Experiment gives BaO3Sn (Pm-3m) a shear modulus of 99.9 GPa (polycrystal, 95% dense, ultrasonic pulse-echo) and a Poisson's ratio of 0.221 (polycrystal, 95% dense, ultrasonic pulse-echo). Experiment gives BaO3Sn (cubic, Pm-3m) a Young's modulus of 244 GPa (ceramic), a density of 7.24 g/cm³ (298 K) and a bulk modulus of 145.87 GPa (ceramic, 298 K, about 95% dense, derived from measured E and G).
Q: What does r2SCAN give for BaO3Sn [P21/c, monoclinic]?
A: The G is 50.8 GPa, the Young modulus is 132 GPa, the Poisson's ratio (μ) is 0.29, the crystal density is 6.67 g cm⁻³, the incompressibility K is 105 GPa and the universal elastic anisotropy index is 0.72.

Task: estimate the r²SCAN+rVV10 shifted to the HSE06 gap result for DyLaRb2Se4 [P2/m, monoclinic].
Answer: refractive index at 589 nm normal to the ab plane 2.29, refractive index along the b axis at 589 nm 2.45 and refractive index for 589 nm light polarised parallel to the a-axis 2.45